formula & space group & system & theory & result & experiment \\
\hline
TaIr2Zn & I4/mmm & - & DFT (r2SCAN) & crystallographic density Dx 17.67 g/cc; cohesive energy per atom 6.56 eV atom⁻¹; electronic density of states at the Fermi level N(EF) 0.255 per eV per atom & - \\
AuK2 & I4/mmm & wavelength: 633, thickness: 10 & PBE, from the optical spectrum & conduction-electron plasma energy 1.89 eV & - \\
tetragonal TlInTe2 & I4/mcm & - & r²SCAN+rVV10 & heat of formation -0.48 eV atom⁻¹ & - \\
NaSeO2F & Cc & - & DFT (r2SCAN) & crystallographic density Dx 3.37 g/cc; signed distance to the hull of all other phases (positive above) 41 meV/atom; cohesive energy per atom 3.60 eV atom⁻¹ & - \\
CaLa2GeI4 & P-3m1 & - & hybrid DFT (HSE06) & calculated smallest valence-to-conduction band separation at the same k-point 0.79 eV & - \\
LaBaSbSe & F-43m & - & DFT (r2SCAN) & volume 36.2 A^3/atom & - \\
In2Sr & P6_3/mmc & - & DFT (r2SCAN) & energy width of the hyperbolic regime 0.00 eV; chroma in the L*a*b* color space 4; CIE 1976 lightness (L*) 86; red–green coordinate a* 1; b* 4; minimum plasma frequency over polarization directions 1.16 eV & - \\
Th2AsON & P3m1 & - & hybrid DFT (HSE06) & volume 19.7 A^3/atom & - \\
Te2SeO7 & Pmn21 & - & r²SCAN+rVV10 & calculated smallest valence-to-conduction band separation at the same k-point 3.79 eV & - \\
CdNO3Br & P1 & - & DFT (r2SCAN) & ε_elec from r2SCAN 3.40 & - \\
tetragonal AuCsCl3 perovskite & I4/mmm & - & r²SCAN+rVV10 & volume 29.1 A^3/atom & volume 30.49 Å³/atom (diffraction) \\
ZnThSi & P6_3/mmc & - & r²SCAN+rVV10 & volume 20.8 A^3/atom & - \\
filled β-cristobalite-type TaCsN2 & Fd-3m & - & r²SCAN, of the electrons alone, at long wavelengths & RI 2.390; birefringence magnitude 0.000 & - \\
Ta2ZrCaN4 & P-3m1 & - & DFT (PBEsol) & volume 11.4 A^3/atom & - \\
ScCuSrTe3 & Cmcm & - & r²SCAN+rVV10 & volume 27.5 A^3/atom & - \\
KSnTaS5 & P1 & - & r²SCAN, of the electrons alone, at long wavelengths & birefringence magnitude 0.564; RI 2.431 & - \\